| compound | symmetry | system | method | remark | result | observed |
|---|---|---|---|---|---|---|
| Y₂In₂BN₅ | R3̄m, rhombohedral | - | DFT-r2SCAN | - | lowest optical phonon frequency at Γ (imaginary shown as negative) -522.2 cm^-1 | - |
| ordered AlAs₀.₈Sb₀.₂ | R3m, rhombohedral | - | SevenNet-0 (machine-learned potential) | - | lowest optical phonon frequency at Γ (imaginary shown as negative) 41.04 cm^-1 | - |
| AlIn₃O₄F₄ | P3m1, trigonal | - | DFT-r2SCAN | - | directional harmonic mean hole mass ⟨1/mh*⟩⁻¹ 3.964 m_0; isotropic shear modulus μ (Hill approximation) 36.61 GPa; isotropic Young's modulus in the Voigt–Reuss–Hill (VRH) scheme 100.0 GPa; highest phonon frequency at q = 0 for the cell used in the calculation 693.4 cm^-1; νH 0.366; isotropic aggregate VP 5.913 km s⁻¹ | - |
| In₂B₃P₅ | Imm2, orthorhombic | - | DFT-HSE06 | doubtful: it includes the strain energy of another functional's geometry | E_form -0.10 eV per atom | - |
| PbCd₃Se₃Te | Pmm2, orthorhombic | -3% biaxial strain in the (010) plane | DFT-PBEsol | - | energy difference ΔE with respect to the unstrained lattice 7.811 meV atom⁻¹; average in-plane normal stress (+ tensile, − compressive) -1.228 GPa | - |
| GeSi₅C₅Sn | P3m1, trigonal | +1.6% biaxial strain in the (0001) plane, other dimensions held | DFT-r2SCAN | without LO-TO splitting | ω_max(Γ) 859 cm^-1 | - |
| Sc6AsPS4 | C2/m | - | DFT-HSE06 | - | atomic volume 18.2 Å³ per atom | - |
| H2HgNCl | Pmma | -0.5% uniaxial strain along [010] | GW (G0W0 from HSE06) | - | theoretical lowest direct bandgap 5.252 eV | - |
| NbRuSi | P6̄m2, hexagonal | +2% biaxial strain in the (10-10) plane | DFT-r2SCAN | - | density of states within about 0.2 eV of the Fermi energy 0.531 states/eV per atom; Fermi-surface average of vF 5.279 10⁵ m/s; energy difference ΔE with respect to the unstrained lattice 13.47 meV atom⁻¹; average in-plane normal stress (+ tensile, − compressive) 6.996 GPa | - |
| chalcopyrite AgGaS₂ | - | -1.5% uniaxial strain along [001] | DFT-PBEsol | doubtful | ⟨ε∞⟩ 7.556; long-wavelength index of refraction (isotropic average) 2.749 | unstrained AgGaS2 (chalcopyrite, I-42d): electronic permittivity 5.7, refractive index 2.4 (mid-infrared) |
| Sc₆As₂PS₃ | C2/m, monoclinic | - | PET-MAD-S 1.6 (machine-learned potential) | - | bulk modulus B 86 GPa | - |
| Ta₂NiAl₃ | P6₃/mmc, hexagonal | - | EAM (force field) | doubtful: it relaxed to a cell whose proportions differ from the given one's by over 8% | isotropic shear modulus μ (Hill approximation) 33.90 GPa; isotropic Young's modulus in the Voigt–Reuss–Hill (VRH) scheme 93.17 GPa; C11 166.8 GPa; C12 96.50 GPa; C13 98.64 GPa; C33 193.5 GPa | - |
| Ag₂CdSiSe₄ | I4̄2m, tetragonal | -1% uniaxial strain along [001] | rMS-RPBEl | - | energy difference ΔE with respect to the unstrained lattice 0.270 meV atom⁻¹; uniaxial stress (+ tensile, − compressive) -0.284 GPa | - |
| Sr2GeS4 | P21/m | - | r²SCAN+D3(BJ) | - | theoretical lowest direct bandgap 2.868 eV | - |
| Be₂HgZnTe₄ | P3m1, trigonal | - | SevenNet-0 (machine-learned potential) | - | bulk modulus B 46 GPa | - |
| LaNiCuSi2 | I-4m2 | on the lattice of ZrNiCuSi2 | DFT-r2SCAN | - | average nearest-neighbor distance ⟨dNN⟩ 2.385 Å; ⟨dNN⟩ (La site, 16-fold coordination) 3.008 Å | - |
| In₆Al₂O | Fm3̄m, cubic | - | DFT-r2SCAN | - | density of states within about 0.2 eV of the Fermi energy 0.420 states/eV per atom | - |
| Ag₂Ga₂SeSTe₂ | C2, monoclinic | +1% biaxial strain in the (001) plane | DFT (LDA) | - | energy difference ΔE with respect to the unstrained lattice 1.212 meV atom⁻¹; average in-plane normal stress (+ tensile, − compressive) 0.766 GPa | - |
| Sr₂ScNbO₆ | R3̄, rhombohedral | on the lattice of Sr2ScBiO6 | r²SCAN+D3(BJ)-ATM | - | ⟨ε∞⟩ 4.511; long-wavelength index of refraction (isotropic average) 2.124; birefringence (ne − no) -0.020 | - |
| AlB2-type MgB2 | P6/mmm | - | TPSS | - | density of states within about 0.2 eV of the Fermi energy 0.231 states/eV per atom; Fermi-surface average of vF 8.268 10⁵ m/s | - |
| Ti₄Pt₃Cu | Pmmm, orthorhombic | - | EAM (force field) | - | bulk modulus B 152 GPa | - |
| Ti₃C₂N | I4/mmm, tetragonal | on the lattice of Zr3C2N | DFT (LDA) | - | density of states within about 0.2 eV of the Fermi energy 0.355 states/eV per atom | - |
| LiAg₃ | Pm3̄m, cubic | - | rSCAN | doubtful | density of states within about 0.2 eV of the Fermi energy 0.324 states/eV per atom; Fermi-surface average of vF 10.07 10⁵ m/s | - |
| InGa₄P₂Sb₃ | R3m, rhombohedral | - | PET-MAD-S 1.6 (machine-learned potential) | - | bulk modulus B 56 GPa | - |
| Ga₂Al₂AsBi₃ | P3m1, trigonal | on the lattice of Ga2Al2AsSb3 | DFT-PBEsol | - | density of states within about 0.2 eV of the Fermi energy 0.077 states/eV per atom | - |
| Ti4Mn | I4/m | - | DFT-HSE06 | - | density of states within about 0.2 eV of the Fermi energy 0.745 states/eV per atom | - |
| YTa₂Si₂C | P4/mmm, tetragonal | - | optB88-vdW | doubtful: it includes the strain energy of another functional's geometry | E_form -0.56 eV per atom | - |
| HfMoB₄ | Immm, orthorhombic | - | DFT-r2SCAN | - | E_form -0.69 eV per atom | - |
| HfWSe₂Te₂ | P3m1, trigonal | on the lattice of VWSe2Te2 | DFT-HSE06 | - | density of states within about 0.2 eV of the Fermi energy 0.265 states/eV per atom | - |
| AgH4MoNS4 | I-4 | - | rVV10 | - | atomic volume 16.7 Å³ per atom | - |
| Hg4S3Te | Pmn21 | - | DFT-r2SCAN | - | highest phonon frequency at q = 0 for the cell used in the calculation 265.4 cm^-1 | - |
| Cu4SnSiS6 | Cm | -3.6% biaxial strain in the (001) plane | evGW@r²SCAN | - | theoretical lowest direct bandgap 1.195 eV | unstrained Cu2Sn0.5Si0.5S3 (alloy, Cc): band gap 1.4 eV |